Calculated properties

Compound  Space group  System  Theory  Remark  Result  experiment
monoclinic CaGaAlSe2S2  P21, #4  -  PBEsol  -  V/N 24.0 Å³ per atom  -
monoclinic HfZr5C (hafnium zirconium carbide)  Cm, #8  -  r²SCAN  -  crystallographic density Dx 7.277 g/cc; nearest-neighbor distance averaged over all atoms 2.272 Å; a-axis lattice constant 5.673 Å; b-axis lattice constant 9.905 Å; lattice constant c 5.252 Å; angle β between the conventional lattice vectors a and c 90.19 °  -
Mg4Zn4S7Se  P3m1  -  PET-OMat-S+D3(BJ) (machine-learned potential)  -  heat of formation -1.13 eV per atom  -
monoclinic Ge3C  C2/m, #12  -  PET-OMAD-S (machine-learned potential)  -  heat of formation 0.39 eV per atom  -
trigonal PdAg2I6 (palladium silver iodide)  P-31m, #162  -  PET-MAD-S 1.6 (machine-learned potential)  -  elastic modulus C44 3.55 GPa; Poisson's ratio (Hill) 0.424; longitudinal acoustic velocity (polycrystalline average) 2.758 km s⁻¹; shear sound speed (polycrystalline) 1.000 km s⁻¹; Debye temperature from elastic constants 106.6 K  -
rhombohedral ordered AlP0.5As0.25Sb0.25  R3m, #160  biaxially strained by -1.5% in the (0001) plane  HSE06  -  calculated E_gap 0.61 eV  -
tetragonal CaLa2PtN (calcium lanthanum platinum nitride)  P4/mmm, #123  -  HISS  -  calculated E_gap 0.00 eV  -
Mg2Cd2ZnSe5  I-4m2  -  PBEsol  -  electron effective mass m* 0.12 mₑ  -
rhombohedral In6AlN6Sb  R3m, #160  -  r²SCAN  -  heat of formation -0.17 eV per atom  -
orthorhombic Ca2SiO4  Pbam, #55  -  rigid-ion Morse (force field)  -  bulk modulus B 150 GPa  Ca2SiO4 (P21/c): bulk modulus = 103 GPa (powder)
rhombohedral La2AsBi  R-3m, #166  -  r²SCAN  without LO-TO splitting  highest optical phonon frequency at Γ 146 cm-1  -
monoclinic SrCaSn3O8 (strontium calcium tin oxide)  Cm, #8  -  r²SCAN  -  V/N 14.4 Å³ per atom  -
rhombohedral ordered In0.2Ga0.6Al0.2P  R3m, #160  -  HISS+SOC  -  calculated E_gap 2.13 eV  -
hexagonal ordered Mo0.5W0.5C  P63/mmc, #194  -  LDA  -  density of states N(E) averaged over approximately EF ± 0.2 eV 0.272 states/eV per atom  -
tetragonal NaBTiO4  I-4, #82  -  PET-OMat-S (machine-learned potential)  -  bulk modulus B 61 GPa  -
trigonal Sn4Ge2SeTe5  P3m1, #156  -  r²SCAN  -  lowest q = 0 optical phonon frequency ν_opt (minus sign if imaginary) 24.52 cm-1  -
tetragonal Sc-Ti-Cu compound ScTi4Cu  P4/mmm, #123  -  r²SCAN  -  ρ(300 K) 63.2 micro-ohm cm  -
3R-MoTe2  R3m, #160  -  MN15-L  -  calculated minimum vertical band gap 1.131 eV  MoTe2 (P63/mmc): smallest direct gap = 1.03 eV (room-temperature photoluminescence)
hexagonal Co3N  -  uniaxial strain ε = -0.75% along [0001]  PBEsol  -  density of states N(E) averaged over approximately EF ± 0.2 eV 1.202 states/eV per atom; near-EF spin polarization -42.47 %; largest local spin magnetic moment μ_spin 0.842 μB; strain energy 0.344 meV atom⁻¹; uniaxial stress (tension positive) -1.628 GPa  -
trigonal ordered Mg1.5Zn0.5IrSi  P3m1, #156  -  r²SCAN  -  density of states N(E) averaged over approximately EF ± 0.2 eV 0.189 states/eV per atom  -
orthorhombic In2TeMoO8  Cmmm, #65  -  PBEsol  -  V/N 12.5 Å³ per atom  -
cubic Ni-Au-Ga compound Ni2AuGa  Fm-3m, #225  -  AM05  -  heat of formation -0.22 eV per atom  -
tetragonal Cr-Pt-Pd compound CrPt2Pd  P4/mmm, #123  -  HSE03  -  calculated E_gap 0.00 eV  -
monoclinic Y2TeSeF2  C2/m, #12  biaxially strained by +0.5% in the (010) plane  PBEsol  -  V/N 22.3 Å³ per atom  -